Sc3TaPt12 (P4/mmm), neutral Pt-site vacancy (site 1 of 5), simulation box of 32 atoms by r2SCAN => average DOS within approximately ±0.4 eV of the Fermi level 0.433 states/eV per atom
CaNbSi2O7 (C2), neutral Si-site vacancy, simulation box of 33 atoms by PBEsol => average DOS within approximately ±0.4 eV of the Fermi level 0.346 states/eV per atom
Pd13Au3 (Amm2), Zn atom occupying a Pd lattice site (site 1 of 7), 1 out of 26 by PBEsol => average DOS within approximately ±0.4 eV of the Fermi level 1.377 states/eV per atom
Ta4InC2As (P-6m2), Si substituting for As, 1 in 4 by r2SCAN => average DOS within approximately ±0.4 eV of the Fermi level 0.369 states/eV per atom
γ′-Ni3Al by LDA => average DOS within approximately ±0.4 eV of the Fermi level 1.064 states/eV per atom, spin polarisation near the Fermi level -13.38 %, maximum atom-resolved spin moment 0.158 Bohr magnetons [experiment: ordered moment = 0.075 μB (cubic Cu3Au type (L1_2), for Ni, magnetisation)]
ZrCuAl (P31m) by PBEsol => average DOS within approximately ±0.4 eV of the Fermi level 0.527 states/eV per atom
Sr2Au4ZnSi3 (C222), Ge atom occupying a Si lattice site (5-fold site), 1 out of 9 by r2SCAN => average DOS within approximately ±0.4 eV of the Fermi level 0.368 states/eV per atom
Au3Ag7Zn (P3) by r2SCAN (remark: doubtful) => average DOS within approximately ±0.4 eV of the Fermi level 0.239 states/eV per atom
MnFe8Pt3 (P2/m), Au atom occupying a Pt lattice site (next to 11 Fe and 1 Mn), 1 out of 6 by HSE06 (remark: not the ground state) => average DOS within approximately ±0.4 eV of the Fermi level 0.323 states/eV per atom, spin polarisation near the Fermi level -49.19 %, total magnetization of the cell 58.89 Bohr magnetons, maximum atom-resolved spin moment 3.990 Bohr magnetons
Pt2Si (P31m) by r2SCAN => average DOS within approximately ±0.4 eV of the Fermi level 0.203 states/eV per atom
FeCo2Ni2 (I4mm), Ru atom occupying a Co lattice site (next to 8 Co and 4 Fe), 1 out of 18 by PBEsol => average DOS within approximately ±0.4 eV of the Fermi level 1.208 states/eV per atom, spin polarisation near the Fermi level -33.45 %, total magnetization of the cell 59.14 Bohr magnetons, maximum atom-resolved spin moment 2.523 Bohr magnetons
Ta4Al3 (P6/mmm), Hf atom occupying a Ta lattice site (8-fold site), 1 out of 16 by r2SCAN+D3(BJ)+SOC => average DOS within approximately ±0.4 eV of the Fermi level 0.672 states/eV per atom
Y2Ir3Ga (R-3m), neutral Y-site vacancy, simulation box of 24 atoms by r2SCAN+D3(BJ)-ATM (remark: doubtful: the average over energy may be far from the value at the Fermi level itself, and can even change the other way) => average DOS within approximately ±0.4 eV of the Fermi level 0.621 states/eV per atom
Sc3In2Al (P4/mmm) by LAK => average DOS within approximately ±0.4 eV of the Fermi level 0.723 states/eV per atom
Ba2MgGa7 (P-4m2), Ag atom occupying a Mg lattice site, 1 out of 4 by LDA => average DOS within approximately ±0.4 eV of the Fermi level 0.319 states/eV per atom
TiV2 (Fd-3m), Nb atom occupying a Ti lattice site, 1 out of 8 by r2SCAN => average DOS within approximately ±0.4 eV of the Fermi level 2.038 states/eV per atom
NbPt3 (Pmmn), Pd substituting for Pt (site 2 of 2), 1 in 24 by PBEsol => average DOS within approximately ±0.4 eV of the Fermi level 0.596 states/eV per atom
FeIr3Zn2 (Cmmm) by r2SCAN => average DOS within approximately ±0.4 eV of the Fermi level 0.508 states/eV per atom, spin polarisation near the Fermi level 23.36 %, maximum atom-resolved spin moment 3.389 Bohr magnetons
ZrTaNb (Cm) by PBEsol => average DOS within approximately ±0.4 eV of the Fermi level 1.351 states/eV per atom
Ca3Ir2Ge4 (C2/m), Co substituting for Ir, 1 in 8 by HSE06 => average DOS within approximately ±0.4 eV of the Fermi level 0.340 states/eV per atom
PdSe2 (Pa-3), Y atom occupying a Pd lattice site, 1 out of 8 by PBEsol => average DOS within approximately ±0.4 eV of the Fermi level 0.575 states/eV per atom
VW3B8 (P6/mmm) by PBEsol => average DOS within approximately ±0.4 eV of the Fermi level 0.479 states/eV per atom, isotropic shear modulus μ (Hill approximation) 168.2 GPa, aggregate Young's modulus Y (VRH) 431.7 GPa, elastic modulus C11 613.1 GPa, elastic modulus C12 171.0 GPa, elastic modulus C13 251.6 GPa
CaPd4Ge2 (P4_2/mnm), Au atom occupying a Pd lattice site, 1 out of 16 by PBEsol => average DOS within approximately ±0.4 eV of the Fermi level 0.458 states/eV per atom
Ba2PtSi (Amm2), Ge substituting for Si, 1 in 8 by PBEsol => average DOS within approximately ±0.4 eV of the Fermi level 0.643 states/eV per atom